| formula | symmetry | lab value | functional | remark | incompressibility [GPa] |
|---|---|---|---|---|---|
| Hf3TiS2Se6 | P3m1 | - | MACE-MPA-0+D3(BJ) (machine-learned potential) | - | 33 |
| Ni2SSe | I-4m2 | - | PET-OMat-S (machine-learned potential) | - | 92 |
| RaO | P63mc | - | PET-MAD-S 1.6 (machine-learned potential) | - | 43 |
| CdAgPS4 | I-4 | - | r²SCAN | - | 35 |
| Cd3NiTi8 | P4/mmm | - | PET-OMat-S (machine-learned potential) | - | 91 |
| VBiO3 | R3c | VBiO3 (Pm-3m): bulk modulus 165 GPa (synchrotron powder XRD on decompression in a diamond anvil cell) | PET-OMat-S (machine-learned potential) | - | 117 |
| FeRuCaP2 | I-4m2 | - | MACE-MPA-0 (machine-learned potential) | - | 84 |
| Ga2BAs2Sb | P3m1 | - | PET-OMAD-S (machine-learned potential) | - | 73 |
| C40 NbSi2 | P6422 | bulk modulus 191.5 GPa (single crystal, resonant ultrasound spectroscopy) | PET-OMat-S (machine-learned potential) | - | 171 |
| Hf2N2Se | P63/mmc | - | SevenNet-l3i5 (machine-learned potential) | - | 152 |
| BiSbO4 | Cmc21 | - | GGA-PBEsol | - | 104 |
| In2B2Al3Sb7 | R3m | - | PET-OMat-S (machine-learned potential) | - | 50 |
| ZnCr4Mo | F-43m | - | HSE | - | 248 |
| Ag2ZnSnS4 | P2 | - | PET-OMat-S (machine-learned potential) | - | 50 |
| Hg3Ir4Si | I4/mmm | - | GGA-PBEsol | - | 211 |
| Mn3W4 | R-3m | - | GGA-PBEsol | - | 275 |
| NiZnCe2N | P4/mmm | - | r²SCAN | - | 100 |
| MgWN2 | P63/mmc | - | HSE | - | 288 |
| CoPtCu2Al4 | P4mm | - | SevenNet-0 (machine-learned potential) | - | 138 |
| CaBaO2 | P4/mmm | - | HISS | - | 93 |
| CoFe2Mn | I4/mmm | - | GGA-PBEsol | doubtful | 187 |
| NiCoTa | Cmcm | - | EAM (force field) | doubtful: it relaxed to a cell whose proportions differ from the given one's by over 8% | 176 |
| CuZnHgBS4 | I-4 | - | PET-OMAD-S (machine-learned potential) | - | 87 |
| Sn2ZrLa2 | Immm | - | HSE | - | 66 |